With PBE, we obtain for WReS4 [P-6m2, #187] (fixed TaWS4 cell) an electronic density of states near the Fermi level (within about 0.2 eV) of 0.472 states/eV per atom, an electron spin polarization in an energy window around EF of 20.96 % and a maximum atom-resolved spin moment of 0.445 μB. Calculations on Al3CuPt [I4mm, #107] with PBEsol yield an average volume per atom of 14.2 Å³ per atom. Calculations on Hf3SiO8 [C2/m, #12] (+2% (010) biaxial strain) with PBE yield a reciprocal of the direction-averaged inverse hole effective mass of 2.621 m0 and a mean biaxial stress (tension positive) of 6.756 GPa. With LDA, we obtain for InMo3Se3 [P63/m, #176] (+3% axial strain along [11-20] at fixed cross-section) a computed E_gap of 0.00 eV. In the lab, unstrained InMo3Se3 (P63/m) shows a band gap of 0 eV (a metal, no gap). With MACE-MPA-0 (machine-learned potential), we obtain for Hf3MoC4 [Pm-3m] (remark: without LO-TO splitting) a maximum zone-center phonon frequency (no LO-TO splitting) of 599 1/cm. With MACE-MPA-0 (machine-learned potential), we obtain for Sn3Ag5Co4 [P3m1, #156] an average volume per atom of 16.5 Å³ per atom. Calculations on rocksalt ZnO [Fm-3m, #225] with PBE+D3(BJ) yield a calculated density of 6.845 g/cm3, a mean NN distance of 2.145 angstrom, a lattice constant a of 4.290 angstrom and an average Zn-site bond length (2 nearest neighbors) of 2.145 angstrom. In experiments on ZnO (Fm-3m), the density is 6.91 g/cm³ (rock salt) and a = 4.28 Å (rock salt, high-pressure allotrope). Calculations on rutile NbO2 [P42/mnm] with MACE-MPA-0 (machine-learned potential) yield an average volume per atom of 12.2 Å³ per atom. In the lab, NbO2 (I41/a) shows a volume of 11.59 Å³/atom (diffraction). Calculations on TiTaRuCo5 [Pmm2] (-1% biaxial strain in the (100) plane) with PBEsol yield an electronic density of states near the Fermi level (within about 0.2 eV) of 1.165 states/eV per atom, a strain energy Es of 3.070 meV atom⁻¹ and a mean biaxial stress (tension positive) of -3.883 GPa. Calculations on SnPbAs2 [P-6m2, #187] with WC (remark: doubtful) yield an electronic density of states near the Fermi level (within about 0.2 eV) of 0.236 states/eV per atom. With PET-OMAD-S+D3(BJ) (machine-learned potential), we obtain for AlGaNP [P3m1, #156] (+2% (0001) biaxial strain) an average volume per atom of 15.1 Å³ per atom. With TPSS, we obtain for ZrY2Ba [P-6m2, #187] (remark: doubtful: it includes the strain energy of another functional's geometry) a formation energy per atom of 0.24 eV/atom. With PET-OMat-S (machine-learned potential), we obtain for BiBa2SbS6 [Fm-3m, #225] a frequency of the lowest Γ-point optical mode (negative values denote imaginary frequencies) of -105.7 1/cm. Calculations on L10 FeNi [P4/mmm, #123] (-3% (001) biaxial strain) with PET-OMat-S (machine-learned potential) yield an average volume per atom of 10.6 Å³ per atom. As measured, unstrained FeNi (P4/mmm) has a volume of 11.49 Å³/atom (diffraction). Calculations on CoAgO2 [R-3m, #166] (+1.5% [0001] uniaxial strain) with HSE06 (remark: doubtful: the step to a band edge, which was taken from another method's bands, may not hold here) yield a computed lowest direct band-gap energy E_dir of 3.280 eV. Calculations on Ta4C5 [I4/m, #87] with SevenNet-l3i5 (machine-learned potential) yield an elastic constant C44 of 129.9 GPa.